Calculated properties

[DFT-r2SCAN] HgCd2ZnO4 (I-4): ΔH_f = -1.04 eV/atom
[DFT-r2SCAN] stannous tungstate (I4_1/amd): ΔH_f = -1.90 eV/atom; vs expt.: SnWO4 (phase not stated): formation enthalpy = -1163 kJ/mol (298 K)
[DFT-r2SCAN] Ti5V4C6 (C2/m): ΔH_f = -0.77 eV/atom
[r2SCAN+rVV10] CsBaSb (Pnma): ΔH_f = -1.02 eV/atom
[r2SCAN+rVV10] Na2Ba4O5 (P-1): ΔH_f = -2.37 eV/atom
[DFT (LDA)] LiRhAl2 (Fm-3m): ΔH_f = -0.74 eV/atom
[DFT-r2SCAN] Ni6IrAl6Si2 (R3m): ΔH_f = -0.64 eV/atom
[optB86b-vdW] hexagonal molybdenum ditelluride: ΔH_f = -0.25 eV/atom; vs expt.: MoTe2 (P21/m): formation enthalpy = -84 kJ/mol (powder, 298.15 K, quoted from O'Hare and Hope)
[r2SCAN+D4] Li14Pt5B10C10 (P-3m1), no spin: ΔH_f = -0.45 eV/atom
[r2SCAN+rVV10] Rb2CuAl4Si2 (I4/mmm): ΔH_f = -0.14 eV/atom
[DFT-r2SCAN] Pd4Ag5 (I4/mmm): ΔH_f = -0.07 eV/atom
[r2SCAN+U] CuFeGe2O6 (C2/c): ΔH_f = -1.59 eV/atom